Simulation summary

| compound | symmetry | case | functional | result | experiment |
|---|---|---|---|---|---|
| anatase-type ZrO2 | - | - | r2SCAN | theoretical min. direct gap 4.70 eV | ZrO2 (monoclinic, P21/c): smallest direct gap = 5.3 eV (electron energy loss spectroscopy) |
| SrZnAl2S5 | Pna21 | - | r2SCAN | theoretical min. direct gap 3.30 eV | - |
| ScAlSe3 | P21/m | spin-unpolarized | r2SCAN+rVV10 | theoretical min. direct gap 1.62 eV | - |
| ZrSn2O6 | Pbcn | - | r2SCAN | theoretical min. direct gap 3.28 eV | - |
| Th2COTe | Cccm | - | HSE06 | theoretical min. direct gap 1.48 eV | - |
| TiTa2O6(O2) | F222 | - | HSE06 | theoretical min. direct gap 3.27 eV | - |
| Li2V2P6O18·14H2O | P1 | - | r2SCAN+U | theoretical min. direct gap 2.63 eV | - |
| MgB7 | Amm2 | - | HSE06 | theoretical min. direct gap 1.58 eV | - |
| Zn3FeO4 | Pmc21 | - | r2SCAN+U | theoretical min. direct gap 0.18 eV | - |
| ZrRuO4 | I41md | - | r2SCANh | theoretical min. direct gap 1.37 eV; mass per unit volume 6.07 g cm⁻³; energy above the lowest-energy combination of other phases 113 meV atom⁻¹ | - |
| CsH | Pm-3m | - | HSE06 | theoretical min. direct gap 3.65 eV | CsH (Fm-3m): band gap = 4.4 eV (at zero pressure) |
| BiNi3O6 | R-3 | - | r2SCAN+U+rVV10 | theoretical min. direct gap 0.16 eV | - |
| HfRuTaO7 | P21/c | - | r2SCAN+rVV10 | theoretical min. direct gap 0.51 eV | - |
| LiLaRe2O6 | R3 | - | HSE06 | theoretical min. direct gap 2.64 eV; mass per unit volume 8.68 g cm⁻³; energy above the lowest-energy combination of other phases 115 meV atom⁻¹ | - |
| BiFeSiO5 | C2/c | - | HSE06 | theoretical min. direct gap 3.57 eV; theoretical electronic band gap E_g with SOC included 3.55 eV; mass per unit volume 6.50 g cm⁻³; energy above the lowest-energy combination of other phases 65 meV atom⁻¹ | - |
| N-melilite (Y2Si3O3N4) | - | - | HSE06 | theoretical min. direct gap 4.80 eV | - |